{"formula": "Rb2NaSbCl6", "sg": "Fm-3m", "case": "at the lattice parameters of Rb2CuSbCl6", "xc": "rSCAN", "mh* (harmonic average over directions) [m_e]": 1.965}
{"formula": "InAlO3", "sg": "Cc", "case": "+3% uniaxial strain along [010]", "xc": "PBE+D3", "remark": "doubtful", "mh* (harmonic average over directions) [m_e]": 8.965}
{"formula": "PbSnO3", "sg": "P4mm", "xc": "GLLB-SC", "mh* (harmonic average over directions) [m_e]": 1.100}
{"formula": "NaSbF6", "sg": "Fm-3m", "xc": "GLLB-SC", "remark": "doubtful", "mh* (harmonic average over directions) [m_e]": 6.893}
{"formula": "SnWO5", "sg": "Cc", "case": "-3% strain along [010], no Poisson relaxation", "xc": "PBEsol", "remark": "doubtful", "mh* (harmonic average over directions) [m_e]": 7.070}
{"formula": "ZnSn2GeO4", "sg": "Cm", "case": "8 GPa", "xc": "rev-vdW-DF2", "remark": "doubtful", "mh* (harmonic average over directions) [m_e]": 1.751}
{"formula": "MgCdGe2O4", "sg": "Pm", "xc": "r2SCAN", "remark": "doubtful", "mh* (harmonic average over directions) [m_e]": 2.373}
{"formula": "anosovite-type Ta3N5", "xc": "PBE", "mh* (harmonic average over directions) [m_e]": 0.553}
{"formula": "ScBiSb2Se6", "case": "free-standing 2D crystal", "xc": "GLLB-SC", "mh* (harmonic average over directions) [m_e]": 1.016}
{"formula": "h-BN", "sg": "P6_3/mmc", "case": "-1.6% strain applied along the [1-100] axis", "xc": "non-SCC DFTB+LJ (tight binding)", "remark": "doubtful", "mh* (harmonic average over directions) [m_e]": 0.928}
{"formula": "SnGeO4", "sg": "Pmn21", "case": "+1% biaxial strain in the (010) plane", "xc": "PBE", "mh* (harmonic average over directions) [m_e]": 1.626, "E_strain [meV/atom]": 1.897, "average of the two in-plane principal stresses (tension taken as positive) [GPa]": 2.833}
{"formula": "LaSi2NbO8", "sg": "I-4m2", "case": "+2.4% biaxial strain parallel to (100)", "xc": "PBE", "remark": "doubtful", "mh* (harmonic average over directions) [m_e]": 1.129}
{"formula": "BaMg2PAs", "sg": "P4mm", "xc": "PBEsol", "mh* (harmonic average over directions) [m_e]": 0.495}
{"formula": "Mg3Al2N4", "sg": "C2/c", "case": "(100)-plane biaxial strain: +3%, cell clamped out of plane", "xc": "PBE", "remark": "doubtful", "mh* (harmonic average over directions) [m_e]": 0.659}
{"formula": "HfPtS4", "sg": "P2/m", "case": "-1.5% strain applied along the [100] axis", "xc": "PBE+D3(BJ)", "mh* (harmonic average over directions) [m_e]": 0.559, "E_strain [meV/atom]": 0.638, "σ (uniaxial, tension positive) [GPa]": -0.610}
{"formula": "BiGaO3", "sg": "Pm-3m", "xc": "r2SCAN", "remark": "doubtful", "mh* (harmonic average over directions) [m_e]": 1.301}
{"formula": "YGa5N6", "sg": "P-3m1", "xc": "PBEsol", "remark": "doubtful", "mh* (harmonic average over directions) [m_e]": 0.986}
{"formula": "TlKPb2I6", "sg": "P4/mmm", "xc": "PBEsol", "mh* (harmonic average over directions) [m_e]": 0.146}
{"formula": "HfTi3O8", "sg": "C222", "case": "+2.25% uniaxial strain along [100]", "xc": "SCAN", "remark": "doubtful", "mh* (harmonic average over directions) [m_e]": 2.189}
{"formula": "ordered Ge0.25Si0.75O2", "sg": "C2", "case": "+2% biaxial strain parallel to (001)", "xc": "PBEsol", "mh* (harmonic average over directions) [m_e]": 2.299}
{"formula": "Ti2N2O", "sg": "Cmc2_1", "case": "-0.75% biaxial strain parallel to (010)", "xc": "AM05", "remark": "doubtful", "mh* (harmonic average over directions) [m_e]": 1.839}
{"formula": "vacancy-ordered double perovskite Cs2PtCl6", "sg": "Fm-3m", "xc": "WC", "mh* (harmonic average over directions) [m_e]": 3.338}
{"formula": "antiferrodistortive SrTiO3", "case": "-2% biaxial strain parallel to (001)", "xc": "AM05+U", "remark": "doubtful", "mh* (harmonic average over directions) [m_e]": 1.694}
{"formula": "HfSnSi2O8", "sg": "I-4m2", "case": "-1% strain applied along the [001] axis", "xc": "PBEsol", "mh* (harmonic average over directions) [m_e]": 2.233, "E_strain [meV/atom]": 1.311, "σ (uniaxial, tension positive) [GPa]": -3.794}
{"formula": "Sc2LuAlO6", "sg": "R3", "xc": "PBE", "mh* (harmonic average over directions) [m_e]": 1.966, "Hill-averaged shear modulus GH [GPa]": 81.43, "modulus of elasticity (Hill average) [GPa]": 211.8, "elastic modulus C11 [GPa]": 312.9, "elastic modulus C12 [GPa]": 146.9}
{"formula": "Cd4CCl4", "sg": "I4/mmm", "xc": "PBE", "mh* (harmonic average over directions) [m_e]": 1.435}
{"formula": "Al3B2P2As3", "sg": "R3m", "xc": "AM05", "mh* (harmonic average over directions) [m_e]": 0.294}
{"formula": "Sr3As4", "sg": "Fdd2", "xc": "WC", "mh* (harmonic average over directions) [m_e]": 0.995}
{"formula": "NaBaHfBiO6", "sg": "F-43m", "case": "-0.75% strain applied along the [110] axis", "xc": "r2SCAN", "remark": "doubtful", "mh* (harmonic average over directions) [m_e]": 1.433}
{"formula": "YAlO3", "sg": "Imma", "case": "-2% biaxial strain parallel to (001)", "xc": "GLLB-SC", "mh* (harmonic average over directions) [m_e]": 1.017}
{"formula": "WSe2", "sg": "P6_3/mmc", "case": "at the lattice parameters of WS2", "xc": "PBE+D3(BJ)", "mh* (harmonic average over directions) [m_e]": 0.736, "Hill-averaged shear modulus GH [GPa]": 87.18, "modulus of elasticity (Hill average) [GPa]": 212.7, "elastic modulus C11 [GPa]": 295.4, "elastic modulus C12 [GPa]": 65.09, "experimental value": "WSe2 (2H (Bernal-stacked) bilayer, P63/mmc): hole mass 0.38 m_e (few layers, 2 layers, scanning SET compressibility); WSe2 (P63/mmc): Young's modulus 258.6 GPa (monolayer)"}
{"formula": "Ba2LaTaO6", "sg": "R-3", "case": "+2% biaxial strain parallel to (0001)", "xc": "PBE", "mh* (harmonic average over directions) [m_e]": 2.676, "E_strain [meV/atom]": 8.386, "average of the two in-plane principal stresses (tension taken as positive) [GPa]": 4.137}